Computed values

Ni3Co3FeMn (P4mm), Pd incorporated on the Ni sublattice (PdNi) (next to 4 Co, 4 Fe and 4 Ni), 16.7% Pd doping | r2SCAN | a-axis length: 3.580 Å | c-axis length: 7.187 Å | avg. dopant–NN distance (12 neighbors): 2.554 Å | lattice volume change on a per-atom basis: 3.151 %
Pt4S3Se4Te (Pm) | LDA (remark: doubtful: it includes the strain energy of another functional's geometry) | formation energy from the elements: -0.38 eV atom⁻¹
FeNi (Pmma), (001) facet, t_film = 17.2 Å | PBEsol | surface energy γ: 2.41 J m⁻²
1T-tin diselenide, two-dimensional crystal, 3L | r2SCAN+rVV10 | ionization potential (IP): 6.24 eV
schafarzikite-type zinc antimonite, Al incorporated on the Zn sublattice (AlZn), 1/4 substitution | r2SCAN+rVV10 (remark: doubtful) | net spin magnetic moment per cell: 0.278 μ_B | maximum site-projected spin moment: 0.006 μ_B
MoWTaN3 (P3m1) | revTPSS | electronic DOS in a window of about ±0.4 eV centered on the Fermi energy: 0.465 states/eV per atom
zinc-blende GaAs (F-43m) | PBE | arithmetic mean of the Voigt and Reuss shear moduli: 40.03 GPa | isotropic Young's modulus in the Voigt–Reuss–Hill (VRH) scheme: 98.17 GPa | elastic stiffness c11: 97.34 GPa | elastic stiffness c12: 40.98 GPa | elastic stiffness c44: 50.64 GPa | transverse elastic wave velocity in the polycrystal: 2.813 km/s [expt.: shear modulus 46.6 GPa, Young's modulus 119 GPa (single crystal), C11 119 GPa (zincblende, 300 K, recommended value), C12 53.8 GPa (zincblende, 300 K, recommended value), C44 59.5 GPa (cubic), transverse speed of sound 3.35 km/s (300 K)]
Ni4Pd (C2/m), (100) facet, t_film = 3.6 Å | PBEsol | surface energy γ: 2.33 J m⁻²
vacancy-ordered double perovskite cesium hexachlorotungstate(IV), (111) facet, t_film = 12.2 Å | PBEsol | work function φ: 3.91 eV
Nb5TaAs3P3 (C2), Se incorporated on the P sublattice (SeP) (next to 6 Nb), 1/9 substitution | PBEsol | a-axis length: 4.787 Å | b lattice parameter: 11.50 Å | c-axis length: 7.544 Å | avg. dopant–NN distance (6 neighbors): 2.594 Å | lattice volume change on a per-atom basis: 0.586 %
TeSe5 (C2) | r2SCAN+D3(BJ) | formation energy from the elements: 0.00 eV atom⁻¹
Zr2Hf3N5 (C2/m) | revPBE | electronic DOS in a window of about ±0.4 eV centered on the Fermi energy: 0.309 states/eV per atom
TiMoC (P3m1), neutral Ti interstitial, 27-atom cell | WC | electronic DOS in a window of about ±0.4 eV centered on the Fermi energy: 0.523 states/eV per atom
TiSeTe (P3m1), sheet, 1 layer | PBE+D3(BJ) | mean nearest-neighbour (NN) spacing: 2.612 Å | geometric thickness (center to center of the outermost atoms): 3.314 Å | a-axis length: 3.584 Å
Al4GaAs5 (Imm2), (100) facet, t_film = 6.1 Å | PBEsol (remark: doubtful: it includes the strain energy of another functional's geometry) | surface energy γ: 0.84 J m⁻²
FeCo (R-3m), (10-10) facet, t_film = 5.0 Å | PBEsol (remark: doubtful) | electronic DOS in a window of about ±0.2 eV centered on the Fermi energy: 1.288 states/eV per atom
Al4Li9 (P-1) | PBE | electronic DOS in a window of about ±0.4 eV centered on the Fermi energy: 0.265 states/eV per atom
LaLuF6 (P2/m), Hf substituting for La, 1 in 4 | r2SCAN+rVV10 | computed largest spacing between adjacent energy levels near the Fermi level: 6.454 eV | computed E_gap (HOMO-LUMO): 0.466 eV
zinc telluride, (110) facet, t_film = 8.7 Å | RPBE+D3(BJ) | ionization potential (IP): 5.17 eV [expt.: ionisation energy 5.76 eV ((110) face)]
tungsten mononitride (P6_3/mmc) | RPBE | electronic DOS in a window of about ±0.4 eV centered on the Fermi energy: 0.347 states/eV per atom
MnHfBe24 (C2/m) | SCAN (remark: doubtful: it includes the strain energy of another functional's geometry) | formation energy from the elements: -0.09 eV atom⁻¹
HfCeN2 (P4/mmm) | PBE | electronic DOS in a window of about ±0.2 eV centered on the Fermi energy: 0.691 states/eV per atom | average Fermi velocity: 4.113 10⁵ m/s
Ni6InSnBiSb (Pmm2) | r2SCAN | electronic DOS in a window of about ±0.4 eV centered on the Fermi energy: 0.500 states/eV per atom
Nb2TaN3 (P-6m2), neutral native N interstitial (N_{i}), 24-atom cell, μ_i = μ_i(pure element) | PBEsol | E_form: 4.79 eV
TiMg2SiO6 (R3) | PBE (remark: doubtful: it includes the strain energy of another functional's geometry) | formation energy from the elements: -2.73 eV atom⁻¹
GaZnYO4 (R3m), Ag incorporated on the Zn sublattice (AgZn), 1/4 substitution | MACE-MPA-0 (machine-learned potential) | ΔE_sub: 3.02 eV
ferroelectric orthorhombic zirconium dioxide, (100) facet, t_film = 8.0 Å | PBEsol (remark: doubtful: it includes the strain energy of another functional's geometry) | surface energy γ: 1.39 J m⁻² [expt.: ZrO2 (monoclinic, P21/c): mean surface energy 2.9 J/m² (surface enthalpy, hydrated surface, averaged over facets, calorimetry on nanoparticles)]
Lu2AgTl (Fm-3m) | LDA | electronic DOS in a window of about ±0.4 eV centered on the Fermi energy: 0.702 states/eV per atom
3R-tungsten disulfide (R3m), two-dimensional crystal, 2L | PBE0@PBE | computed energy gap: 2.57 eV [expt.: WS2 (R3m): optical gap 2.02 eV (film, 1 layer, photoluminescence band centre)]
Hg5ZnSe3Te3 (Cm) | r2SCAN | average bond length from Hg to its 4 closest atoms: 2.756 Å
CdMgGe2As4 (I-4), neutral Cd vacancy (VCd), 32-atom cell, μ_i = μ_i(pure element) | PET-OMAD-S+D3(BJ) (machine-learned potential) | E_form: 1.48 eV
MnCoGa2 (I4/mmm) | PBEsol | electronic DOS in a window of about ±0.4 eV centered on the Fermi energy: 0.678 states/eV per atom | maximum site-projected spin moment: 2.541 μ_B